First-principles data

* monoclinic Cd5Mg3SbN in Cm: r²SCAN E_form -0.34 eV atom⁻¹
* tetragonal Al2CaSiS6 in P4/ncc: r²SCAN E_form -1.34 eV atom⁻¹
* monoclinic W6O15N in Pm: r²SCAN E_form -2.15 eV atom⁻¹
* tetragonal Ti3O4 in I4_1md: r²SCAN+U E_form -2.94 eV atom⁻¹
* rhombohedral NbKO3 in R3m: r²SCAN E_form -2.79 eV atom⁻¹; vs experiment: NbKO3 (orthorhombic perovskite, Amm2): formation enthalpy = -1336 kJ/mol (powder, 298 K, oxide melt solution calorimetry with thermochemical cycle)
* tetragonal Al2GaN3 in I-4m2: HSE06 E_form -1.17 eV atom⁻¹
* rhombohedral SnTiHfPbO6 in R3m: r²SCAN E_form -2.60 eV atom⁻¹
* rhombohedral WZr3C4 in R-3m: r²SCAN E_form -0.73 eV atom⁻¹
* Ca4TlPb3 in P4/mmm: r²SCAN E_form -0.62 eV atom⁻¹
* orthorhombic Zn3LaSrNaO6 in P2_12_12_1: r²SCAN E_form -2.26 eV atom⁻¹
* orthorhombic AlGa2N3 in Imm2: r²SCAN E_form -0.97 eV atom⁻¹
* Sc3Ru3GeSi2 in P-62m: r²SCAN E_form -0.86 eV atom⁻¹
* orthorhombic VO2F in Pmna: r²SCAN E_form -2.59 eV atom⁻¹
* tetragonal GaCsP in P4_2/mcm: HSEsol E_form -0.30 eV atom⁻¹
* tetragonal Al3Ta5 in P-4m2: r²SCAN E_form -0.18 eV atom⁻¹
* HgCd2Te2Se in Cmc21: r²SCAN+rVV10 E_form -0.44 eV atom⁻¹
* rhombohedral PrKS2 in R-3m: r²SCAN+rVV10 E_form -2.13 eV atom⁻¹
* stannite ZnCu2GeS4: HSE06 E_form -0.58 eV atom⁻¹
* tetragonal ordered Zr0.5Ti0.5RuIrAl in P-4m2: HSE06 E_form -1.19 eV atom⁻¹
* Sn3Ge in Pna21: r²SCAN E_form 0.04 eV atom⁻¹
* orthorhombic TiGeWO6 in Cmmm: r²SCANh E_form -2.40 eV atom⁻¹
* monoclinic ordered In0.2Al0.8As in P2_1: r²SCAN+rVV10 E_form -0.56 eV atom⁻¹
* Cs4CdGa12Sb6P4 in R-3: r²SCAN E_form -0.37 eV atom⁻¹
* rhombohedral Sn7BaS8 in R3: r²SCAN+rVV10 E_form -0.72 eV atom⁻¹